Calculated properties

| Formula | Symmetry | System | Method | Remark | Result | measured |
|---|---|---|---|---|---|---|
| Li₂TaBiO₆ | R3, no. 146 | - | mTASK | - | hole mass (harmonic mean over directions) 2.715 m_e | - |
| CuAl2PSe2 | I-4m2 | - | r2SCAN meta-GGA | - | hole mass (harmonic mean over directions) 0.550 m_e | - |
| ScNbMnFe | F-43m | - | r2SCAN meta-GGA | - | density of states within about 0.4 eV of the Fermi level 1.034 states/eV per atom; spin polarisation near the Fermi level -36.84 %; largest spin moment on one atom 2.244 μB | - |
| cubic strontium nickelate | - | - | HSE12s | doubtful | net moment 0.0 μB per atom | - |
| C₆H₁₀O₃ | P3₂, no. 145 | at 4 GPa | HSE06+D3(BJ) | - | calculated band gap 6.2 eV | - |
| Ta₅Mn₄Ni | P4/mmm, no. 123 | at 8 GPa | r2SCAN meta-GGA | - | change in volume -3.005 % | - |
| Ge₈SiC₇ | P3m1, no. 156 | at 1.5 GPa | GFN1-xTB (tight binding) | - | volume 14 Å³ per atom | - |
| Cd₅S₄Se | I4/m, no. 87 | +2% uniaxial strain along [001] | HSE03 | - | calculated smallest direct gap 1.065 eV; median energy of the optical transitions 5.112 eV | - |
| Al₇As₄Sb₃ | R3, no. 146 | - | SevenNet-l3i5 (machine-learned potential) | - | lowest optical phonon at the zone centre (negative if imaginary) 73.75 cm⁻¹ | - |
| Pd₂Ge | P4/nmm, no. 129 | - | DFT (PBEsol) | - | calculated band gap 0.0 eV | - |
| Cu₂B₂S₃Se | Pc, no. 7 | - | HSE06 hybrid DFT | - | calculated band gap 2.5 eV | - |
| B19 TiAu | Pmma, no. 51 | at 2.5 GPa | EAM (force field) | - | volume 18 Å³ per atom | TiAu (Pm-3m) at ambient pressure: volume = 17.23 Å³/atom (diffraction) |